First-principles data

orthorhombic AlBN2(010) surface in Pmc2_1, 20.1 Å film | vdW-DF | calculated VBM–CBM gap: 2.18 eV
hexagonal Ru3LaSi2 in P6/mmm, lanthanum-site barium (Ba_La), 1 in 9 | MACE-MPA-0 (machine-learned potential) | substitution energy: 1.64 eV
tetragonal SnSiO4(100) surface in I-4, 7.9 Å film | DFT-LDA | E_vac − E_VBM: 8.76 eV
L12 Ni3Cu(111) surface, 10.1 Å film | DFT (r2SCAN) | maximum local spin moment: 0.779 μB
tetragonal platinum dibismuthide in I4/mmm | DFT (PBE) (remark: doubtful: it includes the strain energy of another functional's geometry) | ΔHf: -0.10 eV atom⁻¹
monoclinic Bi2Hg3S2Cl8 in C2/m | r2SCAN+rVV10 | calculated largest gap near EF: 3.382 eV | calculated energy gap between occupied and unoccupied states: 3.382 eV [lab value: band gap = 3.26 eV (optical measurement)]
tetragonal Hf2Ge in I4/mcm, neutral germanium self-interstitial (Ge_i), 24-atom cell, Hf-rich | DFT (r2SCAN) (remark: doubtful: it includes the strain energy of another functional's geometry) | defect formation energy: 6.90 eV
orthorhombic NiPdCoFe in Pmmm | EAM (force field) | G_VRH: 52.62 GPa | VRH Young's modulus: 141.8 GPa | VRH Poisson's ratio: 0.348
MgCd2TeS2 in Cc | DFT (PBEsol) (remark: doubtful: it relaxed to a cell whose proportions differ from the given one's by over 8%) | direction-averaged hole mass mh (harmonic mean): 0.729 m_0 | ΔE_mix vs. Imm2 MgCd2S3 and Imm2 MgCd2Te3: 13.09 meV/atom
trigonal AlScN2(11-20) surface in P3m1, 5.0 Å film | DFT (PBEsol) | electron affinity χ: 2.59 eV
tetragonal VTiO4 in I-4m2 | DFT-LDA | total magnetic moment per atom: 0.16 μB per atom
SrPtSi in P213 | DFT (PBE) | cell length a: 6.556 angstrom [lab value: a = 6.485 Å]
HfPtSe4 in P-3m1, La substituting for Pt, 1 in 4 | r2SCAN+D3(BJ) | substitution energy: -2.22 eV
trigonal Zn3HgS2Te2 in P3m1, tellurium-site iodine (I_Te) (site 1 of 4), 1 in 12 | DFT (PBEsol) | substitution energy: 0.35 eV
trigonal AlCuCo in P3m1 | MACE-MPA-0 (machine-learned potential) | lowest zone-center optical phonon frequency (negative if imaginary): 108.1 cm^-1
Sn4S5Te3 in Cm, neutral S vacancy (site 2 of 4), 24-atom cell, from the pure elements | PET-OMat-S (machine-learned potential) | defect formation energy: 0.90 eV
tetragonal NiCo4Fe5 in P4/mmm | EAM (force field) | K0: 174 GPa
trigonal ZnCd3Se2Te2(11-20) surface in P3m1, 11.1 Å film | PET-OMat-S+D3(BJ) (machine-learned potential) | E_surf: 0.28 J m⁻²
4H-Ag in P63/mmc | SCC-DFTB (tight binding) | mean atomic volume: 19.3 Å3/atom [lab value: volume = 18.04 Å³/atom (diffraction)]
rhombohedral Sn4S6TeSe in R3m | B3LYP | calculated VBM–CBM gap: 1.20 eV
Ni2GeSi in Pmn21 | SevenNet-0 (machine-learned potential) | lowest zone-center optical phonon frequency (negative if imaginary): 91.53 cm^-1
monoclinic Al2ScInO6(001) surface in P2_1/c, 10.3 Å film | PBEsol0 | E_vac − E_VBM: 8.56 eV
orthorhombic Ni3CoSi8 in Pmmm, neutral carbon interstitial (C_i), 24-atom cell, from the pure elements | DFT (PBE) (remark: doubtful: it includes the strain energy of another functional's geometry) | defect formation energy: 4.12 eV
hexagonal RuMo in P-6m2 | DFT (PBEsol) | mean atomic volume: 14.3 Å3/atom